Computed values

Within WC, Cs₃RuO₄ in I4/mmm (remark: doubtful: it includes the strain energy of another functional's geometry) is found to have a ΔE_f of -1.3 eV per atom.
HfSiO₄ in Cmmm was studied in DFT-r2SCAN (remark: without LO-TO splitting), where its ω_max(Γ) equals 871 cm^-1. Experimentally, HfSiO4 (I41/amd) has a highest zone-centre phonon of 1018 cm⁻¹ (Raman spectroscopy).